Computed values

At the SevenNet-0+D3(BJ) (machine-learned potential) level, the copper gallium sulfide CuGaS2 (space group Ama2) shows a polycrystalline transverse sound velocity of 2.253 km/s and an elastic Debye temperature θD of 285.9 K. As measured, CuGaS2 (I-42d) has a Debye temperature of 356 K (T to 0 K limit).

At the PBE level, the Cu-Rh-Al compound CuRhAl (space group Pmmm) shows a polycrystalline transverse sound velocity of 2.686 km/s and an elastic Debye temperature θD of 353.1 K.

According to PBE, ordered Mg0.75Zn0.25O (space group Pm-3m) has a polycrystalline transverse sound velocity of 4.870 km/s and an elastic Debye temperature θD of 750.9 K.

According to MACE-MPA-0 (machine-learned potential), ordered Zr0.25Hf0.75Si (space group Pc) has a polycrystalline transverse sound velocity of 3.418 km/s and an elastic Debye temperature θD of 436.9 K.

At the PBE level, ordered Ge0.125Si0.875 (space group I-42m) shows a polycrystalline transverse sound velocity of 4.768 km/s and an elastic Debye temperature θD of 570.6 K.

According to PBEsol, Mn2SeTe (space group C222) has a polycrystalline transverse sound velocity of 1.414 km/s and an elastic Debye temperature θD of 161.6 K.

At the PBE+D3(BJ) level, Al3As2Sb (space group I-4m2) shows a polycrystalline transverse sound velocity of 3.012 km/s and an elastic Debye temperature θD of 342.4 K.

At the r2SCAN level, Al2PAs (space group Pmn21) shows a polycrystalline transverse sound velocity of 3.983 km/s and an elastic Debye temperature θD of 472.8 K.

At the PBEsol level, the potassium lanthanum titanium oxide KLaTi2O6 (space group Fm-3m) shows a polycrystalline transverse sound velocity of 4.654 km/s and an elastic Debye temperature θD of 677.2 K.

According to EAM (force field), the Fe-Ni compound FeNi2 (space group Cmcm) has a polycrystalline transverse sound velocity of 3.765 km/s and an elastic Debye temperature θD of 570.4 K.

According to PBE, YGa4AlN6 (space group Cm) has a polycrystalline transverse sound velocity of 3.828 km/s and an elastic Debye temperature θD of 547.9 K.

At the LDA level, O4SiTi (space group Cmmm) shows a polycrystalline transverse sound velocity of 5.964 km/s and an elastic Debye temperature θD of 951.6 K.

At the revPBE level, ordered Ta0.5Nb0.5 (space group Cmmm) shows a polycrystalline transverse sound velocity of 2.010 km/s and an elastic Debye temperature θD of 255.3 K. When Ta0.5Nb0.5 (alloy, Im-3m) is measured, the Debye temperature is 261 K.

According to PBE, wurtzite AsGa has a polycrystalline transverse sound velocity of 2.731 km/s and an elastic Debye temperature θD of 311.2 K. In experiments on AsGa (F-43m), the transverse speed of sound is 3.35 km/s (single crystal, 300 K, piezoelectrically active shear mode) and the Debye temperature is 350 K.

According to PBEsol, the yttrium antimonide YSb (space group F-43m) has a polycrystalline transverse sound velocity of 0.716 km/s and an elastic Debye temperature θD of 70.97 K.

According to PBE, L12 TiAl3 (space group Pm-3m) has a polycrystalline transverse sound velocity of 4.533 km/s and an elastic Debye temperature θD of 596.5 K. As measured, TiAl3 (I4/mmm) has a Debye temperature of 681 K (single crystal, 295 K, from elastic constants, ultrasonic velocities).